Simulation summary

antiperovskite Ti3InN
functional: PET-OMAD-S (machine-learned potential)
incompressibility: 147 GPa

delta′-niobium nitride (No. 194)
functional: PET-MAD-S 1.6 (machine-learned potential)
incompressibility: 238 GPa
measured: NbN (hexagonal epsilon-NbN, P63/mmc): bulk modulus 360 GPa (powder, synchrotron XRD in diamond-anvil cell)

rhombohedral KScO2 (No. 166)
functional: DFT-PBEsol
incompressibility: 107 GPa

Ba2MgWSe6 (Fm-3m)
functional: DFT-PBEsol
incompressibility: 57 GPa

trigonal InAlP2 (No. 156)
functional: DFT-PBEsol
incompressibility: 76 GPa

TiMoAlC (P63mc)
functional: MACE-MPA-0 (machine-learned potential)
incompressibility: 196 GPa

LiBSnO4 (I-4)
functional: DFT-PBEsol
incompressibility: 82 GPa

tetragonal HfNbC2 (No. 123), SL with (m, n) = (1, 1)
functional: DFT-PBEsol
incompressibility: 285 GPa

LiIO3 (P63)
functional: DFT-PBEsol
incompressibility: 39 GPa
measured: bulk modulus 33.53 GPa (hexagonal, 293 K, adiabatic, Hill average from single-crystal elastic constants, ultrasonic pulse)

rock-salt BaSe (Fm-3m), at 6 GPa
functional: DFT-PBEsol
incompressibility: 66 GPa
measured: BaSe (Fm-3m) at ambient pressure: bulk modulus 39.6 GPa (298 K, isothermal)

L21 NbRu2Al, external pressure of 6 GPa
functional: PET-OMAD-S (machine-learned potential)
incompressibility: 256 GPa

tetragonal SrPd2P2 (No. 139)
functional: DFT-PBEsol
incompressibility: 119 GPa

copper
functional: DFT-PBEsol
incompressibility: 165 GPa
measured: bulk modulus 137.8 GPa

cubic ZrCoBi (No. 216)
functional: PET-OMAD-S (machine-learned potential)
incompressibility: 123 GPa

hexagonal titanium diboride
functional: DFT-PBEsol
incompressibility: 265 GPa
measured: bulk modulus 244 GPa

B2 ScRu (No. 221)
functional: PET-OMAD-S (machine-learned potential)
incompressibility: 141 GPa

orthorhombic SiGe (No. 44)
functional: PET-OMAD-S (machine-learned potential)
incompressibility: 71 GPa

hexagonal boron nitride (No. 187)
functional: rev-vdW-DF2
incompressibility: 138 GPa
measured: BN (4-coordinate): bulk modulus 369 GPa

anatase titanium dioxide (No. 141), external pressure of 5 GPa
functional: DFT-PBEsol
incompressibility: 205 GPa
measured: TiO2 (anatase, I41/amd) at ambient pressure: bulk modulus 183 GPa

trigonal Sc3Pt2Au (No. 164)
functional: DFT-PBEsol
incompressibility: 139 GPa

orthorhombic NiAl2 (No. 63)
functional: DFT-PBEsol
incompressibility: 131 GPa

silicon
functional: DFT-PBEsol
incompressibility: 94 GPa
measured: bulk modulus 98 GPa (diamond)

tetragonal YGaN2 (No. 115), (001) biaxial strain, ε = -3%
functional: DFT-PBEsol
incompressibility: 151 GPa

MgBe7 (P-6m2)
functional: DFT-PBEsol
incompressibility: 100 GPa